Q: What does revPBE+D3 give for NaNO2 (Imm2)?
A: The lattice constant a is 3.561 Å, the lattice constant b is 5.488 Å and the lattice constant c is 5.598 Å.
As measured, it has a = 3.518, b = 5.382, c = 5.535 Å (120 K, on the paper's own axes).

Task: estimate the HSEsol result for pyrochlore Y$_{2}$Ti$_{2}$O$_{7}$.
Answer: lattice constant a 9.993 Å
Experimentally, Y2Ti2O7 (Fd-3m) has a = 10.093 Å (pyrochlore, 273 K, regression of lattice parameter data, value at 0 C).

Q: What does B3LYP give for kalininite (ZnCr$_{2}$S$_{4}$)?
A: The highest phonon at Γ with LO-TO splitting is 386 cm⁻¹.

Q: What does RPBE give for antigorite (Mg$_{48}$Si$_{34}$O$_{85}$(OH)$_{62}$)?
A: The volume is 11.0 Å³ per atom.

Task: estimate the SCAN result for TiBe12 (I4/mmm).
Answer: lattice constant a 7.315 Å and lattice constant c 4.161 Å
As measured, TiBe12 (I4/mmm) has a = 7.35, c = 4.19 Å (D2b, alternative cell to larger D2a cell).

Task: estimate the hybrid DFT (HSE06) result for Li2WO4 (R-3).
Answer: computed least direct gap 6.94 eV

Task: estimate the r2SCAN0 result for CsB$_{3}$O$_{5}$ (P2$_{1}$2$_{1}$2$_{1}$) (on the r2SCAN structure).
Answer: computed least direct gap 8.32 eV
When it is measured, the optical gap is 7.42 eV (absorption edge).

Q: What does hybrid DFT (HSE06) give for Li2PbGeS4 (I-42m)?
A: The lattice constant a is 6.533 Å and the lattice constant c is 7.816 Å.
As measured, Li2PbGeS4 (I-42m) has a = 6.522, c = 7.76 Å (tetragonal, 173 K).

Q: What does B3LYP give for chalcopyrite ZnSiAs$_{2}$ (I$\bar{4}$2d)?
A: The computed band gap is 1.85 eV.
In the lab, it shows a band gap of 1.7 eV.

Task: estimate the r2SCAN0 result for wurtzite MgTe (P6$_{3}$mc) (on the r2SCAN+rVV10 structure).
Answer: computed band gap 4.42 eV
In experiments on it, the band gap is 3.49 eV (β, wurtzite, direct).

Task: estimate the DFT (PBEsol) result for Cs5P5Se12 (P-4).
Answer: computed band gap 1.37 eV
In experiments on it, the optical gap is 2.17 eV (approximate absorption edge).

Task: estimate the mTASK result for CrSb$_{2}$ (Pnnm) (on the r2SCAN structure).
Answer: computed band gap 0.00 eV
As measured, it has a band gap of 0.14 eV (marcasite/loellingite type, 200 to 260 K, thermal gap, from slope Eg/2kT, resistivity vs temperature).

Task: estimate the revTPSS result for Ag$_{2}$PdO$_{2}$ (Immm).
Answer: computed band gap 0.00 eV

Task: estimate the AM05 result for millerite (NiS) (R3m).
Answer: lattice constant a 9.409 Å and lattice constant c 3.092 Å
As measured, NiS (R3m) has a = 9.62, c = 3.16 Å (millerite).

Task: estimate the BEEF-vdW result for antifluorite Li$_{2}$Se.
Answer: formation energy -1.29 eV per atom
When it is measured, the formation enthalpy is -420 kJ/mol, or -1.45 eV/atom (298 K, thermochemical tables).

Task: estimate the hybrid DFT (HSE06) result for AlN.
Answer: computed least direct gap 5.61 eV
When it is measured, the band gap is 6.3 eV (2H wurtzite, direct).

Task: estimate the vdW-DF-cx result for cementite (Fe3C) (Pnma).
Answer: net magnetic moment 1.31 μB per atom
In the lab, it shows a saturation moment per atom of 1.2 μB (cementite, 291 K, average per Fe atom at 18 C).

Task: estimate the GLLB-SC result for Pb5S2I6 (C2/m) (on the r2SCAN+rVV10 structure).
Answer: computed band gap 3.12 eV
In the lab, Pb5S2I6 (C2/m) shows a band gap of 1.73 eV (diffuse reflectance).

Q: What does HSEsol give for SrHI$_{3}$O$_{9}$ (P2$_{1}$/c)?
A: The computed band gap is 4.57 eV.

Q: What does hybrid DFT (HSE06) give for rock-salt LiBr (Fm$\bar{3}$m)?
A: The TO phonon at Γ is 143 cm⁻¹.
In experiments on it, the zone-centre TO phonon is 170.9 cm⁻¹ (300 K).

Q: What does vdW-DF3-opt2 give for tetragonal KO$_{2}$ (I4/mmm)?
A: The computed band gap is 0.00 eV.

Q: What does DFT (r2SCAN) give for KI (Fm$\bar{3}$m)?
A: The lattice constant a is 7.098 Å.
Experiment gives it a = 7.052 Å (NaCl structure, x-ray diffraction).

Q: What does PBE+D3 give for fluorite-type SrCl2 (Fm-3m)?
A: The static dielectric constant is 7.8.
As measured, it has a static permittivity of 9.19 (298 K).

Q: What does r2SCAN+U give for mullite-type BiMn$_{2}$O$_{5}$?
A: The formation energy is -1.81 eV per atom.